Calculated properties

crystal, symmetry, system, functional, remark, theoretical band gap [eV], experimental value
Ga₃BiTe₂, "I4/mmm, no. 139", -, optB88-vdW, -, 0.00, -
Ba₃SSe₂, "P3̄m1, no. 164", "biaxial ε∥ = +1%, (112̄0) plane", HSE06, -, 2.88, -
CaZnO₂, "Pmmn, no. 59", "biaxial ε∥ = +1.2%, (001) plane", HSE06@PBE, -, 4.11, -
SbSe₂, "C2/m, no. 12", "biaxial ε∥ = +1%, (001) plane", MS1, -, 0.93, -
Zn₂GeSnAs₄, "I4̄2m, no. 121", -, PBEsol, -, 0.00, -
Hf₂TiS₆, "C2/m, no. 12", lattice parameters set to Hf₂TiSe₆ values, HSE06+D3(BJ), -, 1.58, -
BaTiF₆ (barium hexafluorotitanate), "R3̄m, no. 166", -, HSE06, -, 6.62, -
BaSrO₄, "C2/m, no. 12", -, HSE06, -, 4.72, -
θ-TaN, P-6m2, -2.4% biaxial strain in the (10-10) plane, HSE06, -, 0.00, "unstrained TaN (ε, hexagonal, P-62m): band gap = 0 eV (a metal, no gap)"
BaPbTi₂O₆, "Amm2, no. 38", +1.6% uniaxial deformation along [010], WC, -, 2.36, -
Ca₂LaPt₂PdGa₃, "Amm2, no. 38", under 3 GPa pressure, SCAN+rVV10, -, 0.00, -
orthorhombic SrSnO3, Pnma, +3.6% shear strain between [001] and [010], HSE06, -, 3.57, "unstrained SrSnO3 (Pnma): band gap = 3.9 eV (powder, 295 K, UV-Vis-NIR reflectance)"
Ta₅C₃P₂, "R3̄m, no. 166", -1.5% uniaxial deformation along [0001], HSE06, -, 0.00, -
tetragonal bilayer strontium ruthenate, -, "biaxial ε∥ = -2.4%, (001) plane", PBEsol, -, 0.00, -
TeAsI, C2, -, revPBE0, -, 1.68, -
C₁₆H₈Br₈GaS₄Se₈, "C2/c, no. 15", "uniaxial strain ∥ [001]: +1%, transverse dimensions constant", r²SCAN+D3(BJ), -, 0.00, -
MgCdHgS₃, "C222₁, no. 20", -, MN12-SX, -, 2.01, -
N2S3O2, C2/c, -, r²SCAN+D3(BJ), -, 1.53, -
RbGeCl₃ (rubidium germanium chloride), "Amm2, no. 38", -, r2SCAN, doubtful: two programs disagree under PBEsol, 1.39, "RbGeCl3 (P21/m): optical gap = 3.9 eV (powder, UV-visible absorption edge)"
GdPd3B, Pm-3m, -, HISS, -, 0.00, -
CsNaBr₂, "P4/nmm, no. 129", "biaxial ε∥ = -0.75%, (001) plane", N12-SX, -, 5.00, -
Ba6ScPbO2, P4/mmm, P4/mmm order with 33% unlike pairs, r2SCAN, -, 0.00, -
Lu2Pd5B4, Fmmm, -, HSE06, -, 0.00, -
AgInSe₂ (silver indium selenide), "P4₂/m, no. 84", -1% uniaxial deformation along [100], DD-r²SCANH, -, 3.94, "unstrained AgInSe2 (chalcopyrite, I-42d): band gap = 1.24 eV (direct)"
In2Al2B3N7, Imm2, -, HSE06, -, 2.86, -
Pb₂TiO₄, "I4/mmm, no. 139", -, HSE06, -, 2.50, -
KGaBr₆, "P1, no. 1", lattice parameters set to RbGaBr₆ values, HSEsol, -, 3.37, -
Ta2TiMoSi4, Pmm2, -0.5% uniaxial strain along [010], r2SCAN, -, 0.00, -
Hg₂Al₃, "P3̄m1, no. 164", -, HSE06, -, 0.00, -
SrZnC₂O₆, "R3̄, no. 148", -, PBEsol+D3, -, 4.07, -
skippenite (Bi₂Se₂Te), "R3̄m, no. 166", +3.6% uniaxial deformation along [0001], HSEsol, -, 1.43, "unstrained Bi2Se2Te (alloy, R-3m): band gap = 0.25 eV (ARPES at 10-80 K)"
K₂TiBr₄I₂, "C2/m, no. 12", under 6 GPa pressure, SCAN, -, 1.27, -